First-principles data

crystal & space group & system & theory & remark & result & measured \\
\hline
Ga3Al2N3As2 & #160 & - & r2SCAN meta-GGA & - & formation enthalpy -0.43 eV atom⁻¹ & - \\
NbVP & P-62m & - & r2SCAN meta-GGA & doubtful & bulk resistivity at room temperature 91.2 uOhm cm & - \\
A15 Nb3Au & - & - & r2SCAN meta-GGA & - & D(E) averaged from about 0.4 eV below to about 0.4 eV above E_F 1.138 states/eV per atom; VRH shear modulus G 66.10 GPa; aggregate Young's modulus Y (VRH) 178.1 GPa; single-crystal elastic constant C11 355.4 GPa; single-crystal elastic constant C12 113.7 GPa; single-crystal elastic constant C44 43.07 GPa & - \\
MgCd3S2Se2 & #160 & -1% isotropic strain within the (0001) plane & mTASK & - & computed band gap 1.16 eV & - \\
ZnSiPSb & #9 & +0.75% isotropic strain within the (001) plane & DFT (PBEsol) & - & average volume per atom 22.6 Å3/atom & - \\
Al3N2P & #156 & +1.5% shear, axes [0001] and [11-20] & HISS & doubtful & computed direct band gap 0.397 eV & - \\
Mo6AlSn & #200 & - & PET-OMAD-S (machine-learned potential) & - & transverse sound velocity v_t of the polycrystalline aggregate 3.596 km s⁻¹; θ_D from elastic constants 476.9 K & - \\
TaNbO2I4 & #8 & - & r2SCAN+D3(BJ) & doubtful & directionally averaged hole effective mass (harmonic mean) 1.605 m₀ & - \\
BaMgAl3 & #119 & - & MS-PBEl & - & average volume per atom 25.4 Å3/atom & - \\
YPd2Al3 & #191 & - & DFT (PBEsol) & - & bulk modulus K 124 GPa & - \\
AgCdHgGaTe4 & #82 & - & HSE06 hybrid DFT & - & computed band gap 0.95 eV & - \\
CsNa2LaI6 & #146 & - & r2SCAN+D3(BJ) & doubtful: it includes the strain energy of another functional's geometry & formation enthalpy -1.85 eV atom⁻¹ & - \\
HgPbSe2 & #115 & +1% isotropic strain within the (110) plane & HSE06 hybrid DFT & - & computed band gap 0.74 eV & - \\
CsLaS2 & #166 & - & SevenNet-0+D3(BJ) (machine-learned potential) & without LO-TO splitting & highest-frequency Γ mode without LO–TO splitting 232 cm⁻¹ & - \\
MoAu5 & Cmmm & - & DFT (PBEsol) & not the ground state & transverse sound velocity v_t of the polycrystalline aggregate 1.397 km s⁻¹; θ_D from elastic constants 183.8 K & - \\
tetragonal PtS & - & -2.4% isotropic strain within the (110) plane & r2SCAN meta-GGA & - & strain energy E_s 10.31 meV atom⁻¹; average of the two in-plane principal stresses (tension taken as positive) -3.659 GPa & - \\
Cs3KAu2AsP & #6 & (001) plane strained biaxially by +2%, remaining dimensions unchanged & DD-r2SCANH & - & computed direct band gap 1.877 eV & - \\
CuPt & #123 & - & DFT (PBEsol) & - & frequency of the lowest Γ-point optical mode (negative values denote imaginary frequencies) 168.9 cm⁻¹ & - \\
Ti5Co & Cmmm & - & DFT-LDA & - & D(E) averaged from about 0.2 eV below to about 0.2 eV above E_F 1.384 states/eV per atom & - \\
ZrSi2-type HfSi2 & - & - & HSEsol & - & D(E) averaged from about 0.2 eV below to about 0.2 eV above E_F 0.226 states/eV per atom & - \\
FrNiH & Cmcm & - & HSE06 hybrid DFT & - & average volume per atom 24.5 Å3/atom & - \\
HgHfF6 & #148 & - & DFT (PBEsol) & - & static k value 7.6 & - \\
open-framework Si (Si24) & #63 & -0.5% isotropic strain within the (010) plane & SCAN+rVV10 & - & average volume per atom 21.2 Å3/atom & unstrained Si (Fd-3m): volume 20.02 Å³/atom (298 K, diffraction) \\
CaCdAsH & #186 & under uniaxial strain of +0.5% in the [11-20] direction & MACE-MPA-0 (machine-learned potential) & - & strain energy E_s 0.106 meV atom⁻¹; applied uniaxial stress (σ > 0 for tension) 0.336 GPa & - \\
β-Ge3N4 & - & under an applied pressure of 5 GPa & r2SCAN meta-GGA & - & static k value 9.3 & Ge3N4 (phase not stated): static permittivity 6.5 (film) \\
Li2AgBiBr6 & R3 & - & PET-MAD-S 1.6+D3(BJ) (machine-learned potential) & - & formation enthalpy -1.28 eV atom⁻¹ & - \\
HgS & #59 & - & HSE06 hybrid DFT & - & computed band gap 0.75 eV & HgS (P3121): band gap 2.1 eV (red form) \\
W3Ga & #223 & - & DFT-LDA & - & formation enthalpy 0.01 eV atom⁻¹ & - \\
Sr4AsBiO & #107 & - & PBEsol+D3 & - & average volume per atom 28.6 Å3/atom & - \\
Li4SrSb2 & R-3m & +1.5% shear strain between [1-100] and [0001] & PET-OMat-S (machine-learned potential) & - & frequency of the lowest Γ-point optical mode (negative values denote imaginary frequencies) 62.89 cm⁻¹ & - \\
GeSi3 & P2/m & -1.5% biaxial strain in the (010) plane & PET-OMat-S (machine-learned potential) & - & frequency of the lowest Γ-point optical mode (negative values denote imaginary frequencies) 73.82 cm⁻¹ & - \\
Na2AgTlCl6 & #146 & - & DFT-LDA & - & electron effective mass m* 0.48 m₀ & - \\